RbFeCl4 (Pnma): theory against experiment

Volume: calculated: r²SCAN+U+rVV10 29.72 Å³/atom | experiment: 31.08 Å³/atom (293 K, diffraction)